With MACE-MPA-0+D3(BJ) (machine-learned potential), we obtain for trigonal Se (-2.4% isotropic strain within the (0001) plane) (remark: doubtful: it relaxed to a cell whose proportions differ from the given one's by over 8%) a mean atomic volume of 27.9 A^3/atom. Experiment gives unstrained Se (P3221) a volume of 27.10 Å³/atom (diffraction). Calculations on Co3Pb2S2 in R-3m with SevenNet-l3i5 (machine-learned potential) yield a mean atomic volume of 17.2 A^3/atom. With PET-OMat-S (machine-learned potential), we obtain for Ta in Im-3m (at 3 GPa) a mean atomic volume of 18.0 A^3/atom. In experiments on Ta (Im-3m) at ambient pressure, the volume is 18.01 Å³/atom (diffraction). Calculations on rhombohedral V$_{5}$CN$_{4}$ in R$\bar{3}$m, No. 166 with r²SCAN yield a mean atomic volume of 8.7 A^3/atom. Calculations on orthorhombic Sc$_{5}$In$_{2}$N$_{7}$ in Immm, No. 71 (-0.8% strain applied along the [100] axis) with PET-OMAD-S (machine-learned potential) yield a mean atomic volume of 11.5 A^3/atom. With GGA-PBEsol, we obtain for hexagonal TaSi$_{2}$ a mean atomic volume of 14.3 A^3/atom. As measured, TaSi2 (P6222) has a volume of 14.47 Å³/atom (diffraction). Calculations on orthorhombic GaAl in Cmmm, No. 65 with GGA-PBEsol yield a mean atomic volume of 17.1 A^3/atom. Calculations on tetragonal SnRuPb2O6 in P4/mmm with GGA-PBE yield a mean atomic volume of 13.4 A^3/atom. With vdW-DF, we obtain for Pd3Al in Pm-3m a mean atomic volume of 15.7 A^3/atom. With PET-OMat-S (machine-learned potential), we obtain for GdIn in Pm-3m a mean atomic volume of 27.5 A^3/atom. As measured, it has a volume of 28.09 Å³/atom (diffraction). With GGA-PBEsol, we obtain for rock-salt CsCl a mean atomic volume of 40.9 A^3/atom. Experimentally, CsCl (Fm-3m) has a volume of 43.24 Å³/atom (diffraction). Calculations on hcp Cd in P63/mmc with CHGNet 0.3.0 (machine-learned potential) yield a mean atomic volume of 22.6 A^3/atom. In experiments on it, the volume is 21.59 Å³/atom (diffraction). With PET-OMAD-S (machine-learned potential), we obtain for MgGeN2 in R3m (-2% biaxial strain in the (0001) plane) a mean atomic volume of 11.6 A^3/atom. With GGA-PBE, we obtain for K5NaS3 in P-62m a mean atomic volume of 33.7 A^3/atom. With GGA-PBE, we obtain for monoclinic Mg$_{6}$SnZnSe$_{8}$ in C2/m, No. 12 (-2% isotropic strain within the (001) plane) a mean atomic volume of 21.1 A^3/atom. Calculations on orthorhombic Co$_{3}$NiSi$_{8}$ in Cmmm, No. 65 (+3% strain applied along the [100] axis) with GFN1-xTB (tight binding) yield a mean atomic volume of 14.0 A^3/atom.